As measured, unstrained Sr (Fm-3m) has a volume of 56.32 Å³/atom (diffraction). We ran optB88-vdW on bcc strontium (-0.75% isotropic strain within the (111) plane) and found that its V/N is 50.8 Å³ per atom.

Experiment gives Ni2P (P-62m) a volume of 11.17 Å³/atom (diffraction). When Ni2P [I4/mcm] is calculated with r²SCAN, the V/N is 11.5 Å³ per atom.

We ran HSE06 on naquite (iron monosilicide) (-4.5% isotropic strain within the (110) plane) and found that its V/N is 9.9 Å³ per atom.

When NbCo2Ag [Fm-3m] is calculated with TM, the V/N is 13.3 Å³ per atom.

When tetragonal CsAuSe₂ [P4/mbm, No. 127] (external pressure of 1 GPa) is calculated with r²SCAN, the V/N is 31.5 Å³ per atom.

We ran r²SCAN on orthorhombic CaCu₂O₃ [Pmmn, No. 59] (+0.5% isotropic strain within the (001) plane) and found that its V/N is 12.2 Å³ per atom.

We ran HSE12s on rhombohedral MgMnIr₂ [R3̄m, No. 166] and found that its V/N is 14.4 Å³ per atom.

We ran GFN1-xTB (tight binding) on monoclinic InAl₂P₃ [C2/m, No. 12] and found that its V/N is 23.8 Å³ per atom.

When PtNi2In4 [R-3m] (+1.5% uniaxial strain along [0001]) is calculated with r²SCAN, the V/N is 19.3 Å³ per atom.

When trigonal TiSnPtS₆ [P3m1, No. 156] is calculated with rev-vdW-DF2, the V/N is 20.4 Å³ per atom.

We ran SevenNet-0 (machine-learned potential) on hexagonal TiMoInC [P6₃mc, No. 186] and found that its V/N is 15.0 Å³ per atom.

Experimentally, Ce2O2Te (I4/mmm) has a volume of 21.38 Å³/atom (diffraction). When Ce2O2Te [I4/mmm] is calculated with PBEsol, the V/N is 20.0 Å³ per atom.